Crystal, Space group, Case, experiment, Method, Remark, Result
rhombohedral Ag3TiF7, #160, "vanadium incorporated on the Ti sublattice, 1 out of 4", -, GGA-PBEsol, -, energy of substitution 3.07 eV
monoclinic MnCoO4, #12, -, -, MGGAC, -, largest on-site spin moment 2.901 Bohr magnetons
monoclinic Sc5GeS5, #12, "N(S) (site 2 of 3), 1 out of 20", -, r²SCAN, -, energy of substitution 1.54 eV
rhombohedral Nb2Co3Zn2(0001) surface, #166, 19.0 Å thick, -, PET-OMat-S (machine-learned potential), -, surface energy 1.04 J m⁻²
tetragonal Sr2Ag4SnGe3, #115, "Ge(Ag)⁰ (site 3 of 3), 30-site supercell", -, GGA-PBEsol, -, density of states within about 0.4 eV of the Fermi energy 0.382 states/eV per atom
monoclinic InGa4P4As, #8, -, -, HSE, -, volume per atom 21.9 Å³/atom
monoclinic WReS2Se2, #8, -, -, MS-B86bl, -, R(589 nm) 33.20 %; refractive index at 589 nm 3.561; extinction coefficient at 589 nm 0.723; refractive index at 193 nm 1.958; extinction coefficient at 193 nm 2.335
SrMg2InGe, I4mm, "Ca substituting for Mg, 1 in 10", -, HSE, -, density of states within about 0.4 eV of the Fermi energy 0.261 states/eV per atom
orthorhombic ordered GaTe0.5Se0.5, #62, "atomically thin sheet, 1-layer slab", -, r2SCAN+D3(BJ), -, energy of cleavage 0.24 J m⁻²
trigonal Ir3Rh5Co8, #156, -, -, LDA, -, density of states within about 0.4 eV of the Fermi energy 1.291 states/eV per atom; spin polarization around the Fermi energy -16.00 %; largest on-site spin moment 1.675 Bohr magnetons
hexagonal InSn(11-20) surface, #187, 9.7 Å thick, -, HSE12, -, work function Φ 4.02 eV
tetragonal UFe2P2, #139, "Zr(U), 1 out of 5", -, SevenNet-l3i5 (machine-learned potential), -, energy of substitution -0.58 eV
hexagonal Zn7Al, #187, -, -, r²SCAN, -, density of states within about 0.4 eV of the Fermi energy 0.216 states/eV per atom
tetragonal Ba2ZnGa3Al4, #115, -, -, HSE, -, density of states within about 0.4 eV of the Fermi energy 0.244 states/eV per atom
Cd2Hg2STe3, R3m, "(11-20) surface, 9.0 Å film", -, r2SCAN+SOC, doubtful: it includes the strain energy of another functional's geometry, surface energy 0.16 J m⁻²
tetragonal Ta2NbMo3, #123, "V(Ta)⁰, vs. pure elements, 24 atoms/cell", -, r²SCAN, -, defect formation energy 4.99 eV
trigonal Mo7CrN8, #156, "W(Mo) (site 3 of 3), 1 out of 14", -, TM, doubtful: it includes the strain energy of another functional's geometry, energy of substitution 0.41 eV
tetragonal PtS (platinum(II) sulfide), #84, "Bi(Pt) (site 1 of 3), doped with 6.25% bismuth", undoped PtS (P42/mmc): band gap 0.64 eV (thermal gap), HSE, -, calculated largest gap near EF 0.810 eV; calculated E_LUMO − E_HOMO 0.000 eV
orthorhombic CsGaH4(100) surface, #62, 9.9 Å thick, -, GGA-PBEsol, -, ionisation energy 6.04 eV
rhombohedral BaVF6(11-20) surface, #166, 11.1 Å thick, -, HISS, -, ionisation energy 9.50 eV
K2MnH6, Fm-3m, "(110) surface, 11.4 Å film", -, MS0, -, EA 2.76 eV
cubic Sr2Rh, #225, -, -, GGA-PBEsol, -, ΔHf -0.06 eV atom⁻¹
triclinic ordered In0.5Al0.5Se, #2, -, -, HISS, -, calculated bandgap 1.00 eV
KFeCl3, C2/m, -, KFeCl3 (Pnma): volume 23.70 Å³/atom (diffraction), GGA-PBEsol, -, volume per atom 26.5 Å³/atom